Formula; Space group; Case; experiment; Theory; Remark; Result
BaLa2Ir; R3m; -; -; r²SCAN; without LO-TO splitting; maximum zone-center phonon frequency (no LO-TO splitting) 136 cm^-1
cubic GaN; -; -; band gap 3.3 eV (zincblende, 0 K); DD-r2SCANH; -; calculated smallest direct gap 3.330 eV
RbGeSbBr₆; P312; -1% axial strain in the [0001] direction; -; MS-B86bl; -; "E_strained − E_unstrained 0.113 meV atom⁻¹; σ_uniaxial (tensile > 0) -0.069 GPa"
CaAg₂Se₂; P-3m1; -; -; HSE; -; mean atomic volume 23.4 Å^3/atom
NaLaSeS; C2/m; -; -; PBEsol+D3(BJ); -; E_f -1.93 eV/atom
β-GaSe; -; -; highest zone-centre phonon 306.4 cm⁻¹ (hexagonal layered (beta), single crystal, Raman scattering); r2SCAN+D3(BJ); without LO-TO splitting; maximum zone-center phonon frequency (no LO-TO splitting) 311 cm^-1
Zn₆S₃Se₂Te; P-4m2; -; -; DFT-LDA; doubtful; hole effective mass (harmonic mean over directions) 0.455 m₀
RuRhPbO₆; P312; 8 GPa; -; r²SCAN; without LO-TO splitting; maximum zone-center phonon frequency (no LO-TO splitting) 650 cm^-1